Crystal & Space group & Case & experimental value & Functional & Remark & Result \\
\hline
Rb3MgInSn3 & P212121 & - & - & HSEsol & - & calculated minimum direct energy gap 1.37 eV; calculated band gap in the presence of spin-orbit coupling 1.26 eV; crystal density 3.83 g/cm^3; energy relative to competing phases 43 meV per atom \\
Nb3Si2 & P4/mbm & - & - & DFT-r2SCAN & - & mean atomic volume 15.9 Å³ per atom \\
VSbS3 & Pnma & - & - & r2SCAN+rVV10 & - & ΔE$_{f}$ -0.80 eV per atom \\
monoclinic FeInZr$_{2}$AsO$_{5}$ & P2$_{1}$/c & double counting: following, bands: r2scan, kelvin: 600 & - & r2SCAN+DMFT at 600 K, paramagnetic & - & paramagnetic DMFT band gap 0.0 eV; long-time local moment from DMFT 1.89 μ_B; DMFT local moment μ$_{loc}$ (instantaneous) 2.46 μ_B \\
monoclinic Sc$_{6}$Ir$_{2}$B & P2$_{1}$/c & spin polarization neglected & - & DFT-r2SCAN & - & crystal density 6.17 g/cm^3; cohesive energy E$_{c}$ 5.53 eV per atom; density of states at the Fermi level 0.924 per eV per atom \\
tetragonal NiZrWN$_{4}$ & I4/mcm & - & - & DFT-r2SCAN & - & ΔE$_{f}$ -0.58 eV per atom \\
(110)-oriented orthorhombic B$_{4}$C surface & Cmc2$_{1}$ & - & - & DFT-r2SCAN & may be polar & surface energy per unit area 3.60 J/m^2 \\
trigonal W$_{2}$SiO$_{6}$ & P$\bar{3}$m1 & - & - & DFT-r2SCAN & - & ΔE$_{f}$ -2.33 eV per atom \\
monoclinic YMo$_{5}$ & P2$_{1}$/m & - & - & DFT-r2SCAN & - & crystal density 8.67 g/cm^3; energy relative to competing phases 55 meV per atom; cohesive energy E$_{c}$ 5.32 eV per atom; density of states at the Fermi level 0.70 per eV per atom \\
tetragonal HfZr$_{4}$C$_{4}$ & I4/m & spin polarization neglected & - & DFT-r2SCAN & - & ΔE$_{f}$ -0.94 eV per atom \\
triclinic MoAu$_{5}$P$_{4}$ & P$\bar{1}$ & - & - & r2SCAN+rVV10 & - & ΔE$_{f}$ -0.16 eV per atom \\
cubic CsCuTe$_{4}$ & P2$_{1}$3 & - & - & r2SCAN+rVV10 & - & shear modulus μ 5 GPa; tensile modulus 13 GPa \\
orthorhombic FePtSi$_{2}$ & Pmc2$_{1}$ & double counting: fixed, bands: pbesol, kelvin: 600 & - & PBEsol+DMFT at 600 K with a fixed double counting, paramagnetic & - & paramagnetic DMFT band gap 0.0 eV; largest screened local moment along one axis from paramagnetic DMFT 0.30 μ_B; highest DMFT-calculated instantaneous local moment along the quantization axis 1.65 μ_B \\
trigonal ZrW & P321 & - & - & DFT-r2SCAN & - & mean atomic volume 19.6 Å³ per atom \\
triclinic La$_{2}$TiWS$_{6}$ & P$\bar{1}$ & - & - & r2SCAN+rVV10 & - & net magnetic moment μ 0.01 μ_B/atom \\
rhombohedral TiNbNi$_{2}$ & R3m & - & - & DFT-r2SCAN & - & crystal density 7.90 g/cm^3; energy relative to competing phases 35 meV per atom; cohesive energy E$_{c}$ 5.40 eV per atom; density of states at the Fermi level 0.88 per eV per atom \\
Rb2PtCr2Se4 & Fmmm & - & - & r2SCAN+rVV10 & - & bulk modulus K 25 GPa \\
lithium niobate-type MgTiO$_{3}$ & - & - & - & DFT-r2SCAN & - & net magnetic moment μ 0.00 μ_B/atom \\
MgSc2S4 & Cmc21 & - & MgSc2S4 (Fd-3m): volume = 21.43 Å³/atom (diffraction) & DFT-r2SCAN & - & mean atomic volume 19.2 Å³ per atom \\
tetragonal CrNi$_{2}$Ir & I$\bar{4}$m2 & - & - & DFT-r2SCAN & - & ΔE$_{f}$ -0.08 eV per atom \\
triclinic Hf$_{3}$O$_{5}$ & P$\bar{1}$ & - & - & DFT-r2SCAN & - & mean atomic volume 12.2 Å³ per atom \\
trigonal SiO$_{2}$ & P3$_{1}$21 & - & SiO2 (P42/mnm): optical gap = 8.75 eV (single crystal, 290 K, optical absorption threshold) & DFT-HSE06 & - & calculated minimum direct energy gap 8.15 eV \\
tetragonal Sc$_{2}$WFeOs$_{4}$B$_{2}$ & P4/mbm & - & - & DFT-r2SCAN & the magnetic order is undecided & net magnetic moment μ 0.00 μ_B/atom \\
FeTiO3F & Pc & - & - & a test of r2SCAN+U's magnetic order (no splitting calculated) & not an altermagnet & average altermagnetic splitting ⟨ΔE⟩ from HSE06 0.000 eV \\
orthorhombic La$_{2}$MnN$_{3}$ & Immm & - & - & DFT-r2SCAN & - & net magnetic moment μ 0.00 μ_B/atom \\
monoclinic Au$_{2}$Ir$_{2}$Te$_{5}$ & C2/m & - & - & r2SCAN+rVV10 & - & ΔE$_{f}$ -0.18 eV per atom \\
RuNb2O5 & P-1 & - & - & DFT-r2SCAN & - & crystal density 6.14 g/cm^3; energy relative to competing phases 130 meV per atom; cohesive energy E$_{c}$ 6.57 eV per atom; density of states at the Fermi level 0.13 per eV per atom \\
orthorhombic Zn$_{2}$Ga$_{3}$Ge$_{5}$ & Pmma & - & - & DFT-r2SCAN & - & net magnetic moment μ 0.00 μ_B/atom \\
trigonal Ti$_{5}$Cr$_{4}$ & P$\bar{3}$m1 & - & - & DFT-r2SCAN & - & mean atomic volume 15.2 Å³ per atom \\
Ni3BeSi4 & R-3m & - & - & DFT-r2SCAN & - & mean atomic volume 11.8 Å³ per atom \\
rhombohedral Ca$_{3}$SbP & R3c & - & - & DFT-r2SCAN & - & net magnetic moment μ 0.00 μ_B/atom \\
Mg3V4(PO4)6 & P-1 & - & - & r2SCAN+U & - & crystal density 3.45 g/cm^3; energy relative to competing phases -5 meV per atom \\